Computed values

We ran DFT (PBEsol) on tetragonal TaSiP [P4/nmm, #129] and found that its V/N is 14.8 A^3/atom.
We ran DFT (r2SCAN) on orthorhombic Ni₃Ag₃Al₂ [Pmm2, #25] and found that its V/N is 13.8 A^3/atom.
When triclinic La₄BiSbAsTe [P1̄, #2] is calculated with PET-OMat-S (machine-learned potential), the V/N is 33.9 A^3/atom.
When monoclinic YAu [P2₁/m, #11] is calculated with hybrid DFT (HSE06), the V/N is 23.9 A^3/atom. In the lab, YAu (Pm-3m) shows a volume of 22.54 Å³/atom (diffraction).
We ran DFT (PBEsol) on orthorhombic Sc₂NiIn₂Sn₄ [Cmmm, #65] and found that its V/N is 21.6 A^3/atom.
When tetragonal double perovskite Cs₂AgAuCl₆ is calculated with hybrid DFT (HSE06), the V/N is 31.9 A^3/atom. In the lab, it shows a volume of 29.98 Å³/atom (diffraction).
When trigonal CsRb₂Na₁₅As₆ [P31m, #157] is calculated with PET-OMAD-S+D3(BJ) (machine-learned potential), the V/N is 26.3 A^3/atom.
We ran DFT (r2SCAN) on HfZrMo2O10 [P-1] and found that its V/N is 16.3 A^3/atom.